Calculated properties

| Formula | Symmetry | Method | Volume [Å³/atom] | lab value |
|---|---|---|---|---|
| triclinic C2H10N12O | #2 | r2SCAN+rVV10 | 8.2 | - |
| cubic Li4CrF7 | #216 | r2SCAN+U | 11.6 | - |
| tetragonal TaNb5Sb2 | #115 | r2SCAN | 18.4 | - |
| rhombohedral RaOsF6 | #166 | r2SCAN | 15.6 | - |
| orthorhombic MgCdNp2O8 | #65 | r2SCAN+U | 13.2 | - |
| Cs2MnH6 | P63mc | r2SCAN | 18.8 | - |
| orthorhombic CeClF2 | #63 | r2SCAN+U | 18.3 | - |
| trigonal CsNpSeS | #164 | r2SCAN+rVV10 | 32.1 | - |
| Fe5Co3 | P4/mmm | r2SCAN | 11.5 | - |
| C18H16CdN14O2 | P-1 | r2SCAN+rVV10 | 9.5 | - |
| tetragonal Ba3Sn2 | #96 | r2SCAN | 40.2 | - |
| La2Ni5Ir5 | Pmmm | r2SCAN | 15.8 | - |
| monoclinic Y3Pt4Ge6 | #11 | r2SCAN | 19.0 | - |
| ZrTe2I2 | C2/m | r2SCAN+rVV10 | 35.1 | - |
| rhombohedral Na3Ir(NO2)6 (sodium hexanitroiridate(III)) | #166 | r2SCAN | 12.2 | volume = 12.34 Å³/atom (diffraction) |
| rhombohedral Cs2TlRh3F12 | #166 | r2SCAN | 17.2 | - |